First-principles data

Q: What does DFT-PBE give for Co2Cu2InAl in P-6m2?
A: The ΔEf is 0.0 eV per atom.

Q: What does DFT-PBEsol give for rhombohedral CuLaC2O6 in R-3, #148?
A: The ΔEf is -1.8 eV per atom.

Q: What does PBE+D3(BJ) give for hexagonal W3HfS8 in P-6m2, #187?
A: The ΔEf is -1.0 eV per atom.

Q: What does PET-OMat-S (machine-learned potential) give for rhombohedral FeNi in R-3m, #166?
A: The ΔEf is 0.0 eV per atom.

Q: What does PBE+D3(BJ) give for monoclinic TiPtSe4 in P2/m, #10?
A: The ΔEf is -0.7 eV per atom.

Task: estimate the DFT-PBE result for cubic PtMg2 in Fm-3m, #225.
Answer: ΔEf -0.6 eV per atom
Experimentally, PtMg2 (I4/mcm) has a formation enthalpy of -195.6 kJ/mol, or -0.6758 eV/atom (powder, 298 K, solution calorimetry in tin).

Task: estimate the PET-OMAD-S (machine-learned potential) result for tetragonal ordered Hg0.5Cd0.5S in P4/mmm, #123.
Answer: ΔEf -0.3 eV per atom

Q: What does DFT (LDA) give for rhombohedral ordered Mg0.5Zn0.5HfO3 in R3, #146?
A: The ΔEf is -3.2 eV per atom.

Task: estimate the PET-OMat-S (machine-learned potential) result for TiNbWN3 in Imm2.
Answer: ΔEf -0.9 eV per atom

Q: What does vdW-DF-C09 give for BaAl2SnO6 in P4/mmm?
A: The ΔEf is -2.6 eV per atom.

Q: What does DFT-PBEsol give for CrCoSn2 in P2/m?
A: The ΔEf is 0.0 eV per atom.

Task: estimate the MACE-MPA-0+D3(BJ) (machine-learned potential) result for rhombohedral Ga3ScO6 in R3, #146 (R3 ordered phase, 39% dissimilar pairs).
Answer: ΔEf -2.5 eV per atom

Q: What does DFT-PBE give for rhombohedral Cd2AsI in R3m, #160?
A: The ΔEf is -0.3 eV per atom.

Q: What does PBE+D3(BJ) give for hexagonal BiSbTe4 in P-6m2, #187 (remark: doubtful: it includes the strain energy of another functional's geometry)?
A: The ΔEf is 0.1 eV per atom.

Task: estimate the PET-MAD-S 1.6 (machine-learned potential) result for trigonal HfSiC2 in P3m1, #156.
Answer: ΔEf -0.2 eV per atom

Q: What does MACE-MPA-0 (machine-learned potential) give for tetragonal NaLi2CuO2 in I4mm, #107?
A: The ΔEf is -1.5 eV per atom.